V5O12 (P2_1/c)
functional: r2SCAN+U
relative volume change on filling with lithium: -0.8 %
average Li insertion potential vs. Li metal: 3.66 V
energy of the Li-filled structure relative to competing phases: 23 meV atom⁻¹
lithium uptake in atoms per formula unit: 1
average binding energy E_b of Li inserted into the lattice voids: 3.66 eV

Ta6Mo5Ni (Immm)
functional: DFT-r2SCAN
net magnetic moment μ: 0.00 Bohr magnetons per atom

NbPtGe(112) surface (Pnma)
functional: DFT-r2SCAN
surface energy σ: 1.51 J/m²

Sr3Zr2O7 (Ccce)
functional: DFT-r2SCAN
heat of formation: -3.47 eV/atom

Sc2BiSe (P63/mmc)
functional: r2SCAN+rVV10
atomic volume: 23.3 Å3/atom

hcp Sc
functional: DFT-r2SCAN
atomic volume: 24.9 Å3/atom
lab value: volume = 24.97 Å³/atom (diffraction)

pyrite-type ZnO2
functional: DFT-r2SCAN
calculated smallest direct gap: 3.02 eV

IrO2 (P42/mnm), (110) surface
functional: RPA, on RPBE's structures
adsorption energy ΔE_ads of H at the random-phase approximation (RPA) level: -1.32 eV

Sc2SnTe4 (C2/m)
functional: the study of doping limits (r2SCAN+rVV10, against HSE06's band edges)
n-type doping limit (E_CBM − E_F): 0.31 eV
VBM-referenced Fermi energy at the hole-doping limit: -0.33 eV

Sc6TcBi2 (P-62m)
functional: DFT-r2SCAN
shear modulus μ: 45 GPa
elastic modulus (E): 111 GPa

ReGe2 (C2/m)
functional: DFT-r2SCAN
net magnetic moment μ: 0.00 Bohr magnetons per atom

Nd2MgTiO6 (P21/c)
functional: DFT-r2SCAN
shear modulus μ: 92 GPa
elastic modulus (E): 234 GPa

TaMoTe4 (Pmn2_1)
functional: DFT-r2SCAN
exfoliation energy per unit area: 7.8 meV/Å^2

La3Y2Mg3 (Immm)
functional: DFT-r2SCAN
heat of formation: -0.07 eV/atom

W18O49 (P2/m)
functional: DFT-r2SCAN
shear modulus μ: 104 GPa
elastic modulus (E): 268 GPa

FeCo3 (Pm-3m)
functional: DFT-r2SCAN
shear modulus μ: 68 GPa
elastic modulus (E): 183 GPa

Sc3ZrN3(310) surface (I-43m)
functional: DFT-r2SCAN
surface energy σ: 1.80 J/m²

B20 CoSi(210) surface (P2_13), no spin
functional: DFT-r2SCAN
surface energy σ: 2.28 J/m²

Ca4Au5Ge3 (Cm)
functional: DFT-r2SCAN
net magnetic moment μ: 0.00 Bohr magnetons per atom

Ba2ZnGa (P21/m), interstitial B
functional: DFT-r2SCAN
binding energy E_b of one inserted B atom: -1.13 eV
volume occupied by a single inserted B atom: 4.4 Å3
change in total magnetic moment of the cell on adding one B atom: -0.75 μB

LiTaTeO6 (P-42_1m)
functional: r2SCAN+rVV10
compression modulus: 110 GPa

Pt3B (P6_322)
functional: DFT-r2SCAN
calculated band-gap energy: 0.00 eV

Ba2ZnN2 (I4/mmm)
functional: DFT-r2SCAN
atomic volume: 22.5 Å3/atom
lab value: volume = 22.51 Å³/atom (diffraction)

La2SnO5 (Pnma), (013) surface
functional: DFT-r2SCAN
E_vac − E_VBM: 5.39 eV